Calculated properties

| compound | symmetry | system | method | volume [Å³ per atom] | experiment |
|---|---|---|---|---|---|
| RbTl2Bi | Fm-3m | - | CHGNet 0.3.0 (machine-learned potential) | 36.0 | - |
| HfZrSi2O8 | I-4m2, no. 119 | under uniaxial strain of -0.8% in the [100] direction | PET-OMat-S (machine-learned potential) | 11.0 | - |
| Hf3Ru2CoAs3 | Amm2, no. 38 | -0.75% equibiaxial strain in (001) | MACE-MPA-0 (machine-learned potential) | 15.8 | - |
| SnSi4C5 | R3m, no. 160 | under 12 GPa pressure | GFN1-xTB (tight binding) | 11.0 | - |
| TlIn2 | P6/mmm, no. 191 | - | DFT-PBE | 29.1 | - |
| EuZnSiSe4 | Ama2, no. 40 | -1% equibiaxial strain in (010) | PET-OMat-S (machine-learned potential) | 26.1 | - |
| SnSi3O8 | Cmmm, no. 65 | under uniaxial strain of -0.8% in the [001] direction | PET-OMat-S (machine-learned potential) | 9.1 | - |
| Ca2PbHf3O9 | P4/mmm, no. 123 | under 4 GPa pressure | DFT-PBE | 13.6 | - |
| Ge3HfTi2O9 | P4mm | - | SevenNet-0 (machine-learned potential) | 13.0 | - |
| bcc Fe | Im-3m | -1.2% uniaxial strain along [001] | CHGNet 0.3.0 (machine-learned potential) | 11.5 | unstrained Fe (Im-3m): volume 11.84 Å³/atom (diffraction) |
| Fe8Co7Ni | P4/mmm | -1% biaxial strain in the (001) plane | DFT-PBE | 11.4 | - |
| Sn3Ge | P-4m2, no. 115 | - | DFT-r2SCAN | 32.0 | - |